Computed values

Al$_4$InBN$_6$ in P3m1 by PET-OMat-S (machine-learned potential) -> heat of formation -0.92 eV per atom
YLaO$_3$ in P3m1 by HSE -> calculated energy band gap 5.50 eV
rutile VO2 in P42/mnm, +1% uniaxial strain along [001] by r2SCAN+rVV10 -> electronic DOS in a window of about ±0.2 eV centered on the Fermi energy 0.451 states/eV per atom, spin polarization near the Fermi level 100 %, largest single-site spin moment (m$_{max}$) 1.118 Bohr magnetons
AlTaO4 in I41/a by GGA-PBE -> mean atomic volume 9.8 Å³/atom [measured: AlTaO4 (C2/m): volume 11.73 Å³/atom (diffraction)]
Ca2CrO4 in I4/mmm by GGA-PBE -> a-axis lattice constant 3.715 Å, unit-cell parameter c 12.08 Å, ρ$_{calc}$ 3.908 g/cm3, mean nearest-neighbour distance 2.012 Å, minimum first-shell distance around Ca 2.273 Å, longest Ca bond length in the first coordination shell 2.273 Å
NbTiSi$_4$ in Amm2, (001) biaxial strain, ε = -3% by GGA-PBE -> calculated energy band gap 0.00 eV
CoPd in R-3m by WC -> electronic DOS in a window of about ±0.4 eV centered on the Fermi energy 1.225 states/eV per atom, spin polarization near the Fermi level -72.48 %, largest single-site spin moment (m$_{max}$) 1.942 Bohr magnetons [measured: Co0.5Pd0.5 (alloy, Fm-3m): ordered moment 1.97 μB (for Co, magnetic diffuse neutron scattering)]
BiAgLi$_2$ in Fm-3m by r²SCAN -> mean atomic volume 18.8 Å³/atom [measured: BiAgLi2 (F-43m): volume 19.10 Å³/atom (diffraction)]
HfMoSe3Te in P3m1 by r2SCAN+rVV10 -> mean atomic volume 23.9 Å³/atom
LiNa₂SbI₆ in No. 83 by GGA-PBE -> C$_{33}$ 44.10 GPa, C$_{44}$ 4.28 GPa, VRH Poisson's ratio 0.351, longitudinal sound speed in the polycrystalline material 2.194 km s⁻¹, polycrystalline transverse sound velocity 1.050 km s⁻¹, Debye temperature from elastic wave velocities 102.9 K
Al$_2$PAs in R3m, (0001) biaxial strain, ε = -0.5% by GGA-PBEsol (remark: without LO-TO splitting) -> ω$_{max}$(Γ) 418 cm^-1
LaB$_6$ in Pm-3m, (001) biaxial strain, ε = +3% by MS2 -> electronic DOS in a window of about ±0.2 eV centered on the Fermi energy 0.133 states/eV per atom
PbCsClI$_2$ in Pmmm, P = 4 GPa by GGA-PBEsol -> directional harmonic mean hole mass ⟨1/m$_h$*⟩⁻¹ 0.352 m₀
Mo$_2$ReNbS$_8$ in P-6m2 by rVV10 -> mean atomic volume 18.9 Å³/atom
TiZrHf$_2$N$_4$ in Cm, (001) biaxial strain, ε = +3% by LDA -> a-axis lattice constant 10.66 Å, length of lattice vector b 3.221 Å, unit-cell parameter c 5.312 Å, ρ$_{calc}$ 10.19 g/cm3, mean nearest-neighbour distance 2.178 Å, minimum first-shell distance around Hf 2.180 Å
MoAlN$_2$ in P-3m1, lattice fixed to that of VMoN$_2$ by r²SCAN -> mean nearest-neighbour distance 2.070 Å, mean bond length between the Al site and its 6 nearest neighbours 2.016 Å
GaCuSSe in Pmm2, (001) biaxial strain, ε = -1% by GGA-PBE -> longest S bond length in the first coordination shell 2.369 Å, relative change in the (001) interplanar spacing 1.158 %
Bi$_4$SnTe$_7$ in P-3m1, (0001) biaxial strain, ε = -0.75% by HSE06@PBE (remark: doubtful: the step to a band edge, which was taken from another method's bands, may not hold here) -> calculated energy band gap 0.61 eV
MoW$_3$S$_4$Se$_4$ in Cm, (100) biaxial strain, ε = +1.6% by PBE+D3(BJ) (remark: doubtful) -> electron band mass 0.63 m₀
Zr$_3$GeO$_8$ in Pmmm by PET-MAD-S 1.6 (machine-learned potential) -> mean atomic volume 12.0 Å³/atom [measured: Zr3GeO8 (I-42m): volume 10.91 Å³/atom (diffraction)]
In4AlGaS6, sheet, on the lattice of In4AlGaSe6 by HSE06@PBE -> calculated minimum direct band gap 2.309 eV
TiHf$_2$C$_3$ in I4/mmm by GGA-PBE -> lowest optical-branch frequency at the BZ center (negative for an imaginary mode) 133.3 cm^-1
SnBaCO in P3m1, P = 2 GPa by SevenNet-0 (machine-learned potential) -> mean atomic volume 19.8 Å³/atom
NbInC$_2$ in P6$_3$mc by HSE -> calculated energy band gap 1.03 eV